First-principles data

Crystal	Space group	System	Theory	Remark	Result	lab value
lead hafnate	I4/m	-	HSE06@PBE	-	calculated band gap 3.4 eV	PbHfO3 (perovskite, Pbam): band gap = 3.4 eV (optical measurement)
AgPt3	Pm-3m	with the lattice vectors of AgAl3	GGA-PBE	-	density of states within about 0.2 eV of the Fermi level 1.042 states/eV per atom; Drude plasma energy (mean over directions) 6.003 eV; resistivity times mean free path, ρλ (mean over directions) 7.115 10⁻¹⁶ Ω m²	-
HfSn3O8	P-42m	-	SevenNet-l3i5 (machine-learned potential)	-	formation energy -2.0 eV/atom	-
In2PSb	P3m1	under 4 GPa pressure	SevenNet-0 (machine-learned potential)	-	volume 29 Å³/atom	-
InGa6YN8	P-42m	-	DFT-LDA	-	calculated smallest direct gap 1.310 eV	-
Al2SeS	P-6m2	-	PBE+D3(BJ)	-	lowest optical phonon at the zone centre (negative if imaginary) 24.59 cm⁻¹	-
cubic vanadium carbide	-	-	PET-OMat-S (machine-learned potential)	-	bulk modulus 274 GPa	-
HfSn2SiO8	Cmmm	under biaxial strain of +1.5% in the (001) plane	revTPSS	-	calculated band gap 2.0 eV	-
tetragonal SRO	I4/mcm	uniaxial strain ∥ [100]: +3.6%	GGA-PBEsol	-	density of states within about 0.2 eV of the Fermi level 0.621 states/eV per atom; spin polarisation near the Fermi level -18.33 %; largest spin moment on one atom 1.017 μB; energy relative to the unstrained cell 8.604 meV/atom; uniaxial stress, positive in tension 6.373 GPa	unstrained SrRuO3 (Pnma): ordered moment = 1.4 μB (for Ru, neutron powder diffraction)
LiBiHfTiO6	F-43m	under 9 GPa pressure	DFT-LDA	-	calculated smallest direct gap 1.567 eV	-
H2TeO3	P1	-	GGA-PBEsol	-	lattice constant a 4.619 Å; lattice constant b 5.052 Å; lattice constant c 5.942 Å; density 4.477 g/cm³; mean distance to the nearest neighbour 1.249 Å; shortest distance from H to its first shell of neighbours 1.024 Å	H2TeO3 (phase not stated): density = 3 g/cm³ (298 K)
ReWS2Se2	P3m1	at 1.5 GPa	SCAN	-	density of states within about 0.2 eV of the Fermi level 0.429 states/eV per atom	-
AgTe3	Im-3m	-	MACE-MPA-0 (machine-learned potential)	without LO-TO splitting	highest zone-center phonon frequency 100 cm-1	-
HfMoCN	P3m1	-	GGA-PBEsol	-	volume 11 Å³/atom	-
ZrNbSi4	Amm2	-	GGA-PBEsol	-	density of states within about 0.2 eV of the Fermi level 0.446 states/eV per atom	-
InGaN2	P3m1	-	r²SCAN	-	volume 14 Å³/atom	-